{"formula": "AlB2-type niobium diboride", "sg": "#191", "xc": "r2SCAN meta-GGA", "B0 [GPa]": 296}
{"formula": "OsRu3B8", "sg": "Amm2", "xc": "DFT-LDA", "ΔEf [eV atom⁻¹]": -0.29}
{"formula": "thallium arsenic selenide", "sg": "#160", "case": "(101̄0) in-plane biaxial strain of +1%", "experimental value": "unstrained Tl3AsSe3 (R3m): band gap = 1.3 eV", "xc": "WC", "theoretical band-gap energy [eV]": 0.37}
{"formula": "tetragonal strontium nickel molybdate", "case": "uniaxial [100] strain of +2%", "experimental value": "unstrained Sr2NiMoO6 (I4/m): a = 5.54, c = 7.89 Å", "xc": "r2SCAN meta-GGA", "c lattice constant [Å]": 7.867, "calculated density [g/cc]": 5.767, "mean nearest-neighbour (NN) spacing [Å]": 2.070, "min. Sr–1NN distance [Å]": 2.626, "d_max from Sr to its first coordination shell [Å]": 2.961}